1. Cu2Sb-type AlGeMn (P4/nmm, tetragonal), -1% axial strain in the [100] direction: r²SCAN (remark: doubtful) mean atomic volume 14.8 Å^3/atom [experiment: unstrained AlGeMn (P4/nmm): volume 15.15 Å³/atom (diffraction)]
2. Li5HCl4 (I4/mmm), +1% uniaxial strain along [110]: HSE avg. transverse strain ε_T -0.286 %
3. Mo3Si2V3 (R32, rhombohedral), +1.8% [1-100]/[0001] shear strain: r²SCAN electronic DOS in a window of about ±0.2 eV centered on the Fermi energy 0.391 states/eV per atom, energy difference ΔE with respect to the unstrained lattice 1.988 meV/atom, σ_shear 2.614 GPa
4. Ta3W3Ti2 (Immm): HSE12 mean atomic volume 16.8 Å^3/atom